DFT results

Task: estimate the DFT-PBEsol result for Ca3GeO5 [I4/mcm].
Answer: volume 12.7 Å3/atom

Q: What does DFT-PBEsol give for C38-type manganese aluminum germanide (biaxially strained by -0.75% in the (001) plane)?
A: The density of states within about 0.2 eV of the Fermi energy is 0.554 states/eV per atom, the spin polarization near the Fermi level is -40.39 %, the largest atomic spin magnetic moment is 1.828 Bohr magnetons, the energy difference ΔE with respect to the unstrained lattice is 1.343 meV atom⁻¹ and the average of the two in-plane principal stresses (tension taken as positive) is -2.077 GPa.
In the lab, unstrained MnAlGe (P4/nmm) shows an ordered moment of 1.4 μB (powder, for Mn, neutron diffraction).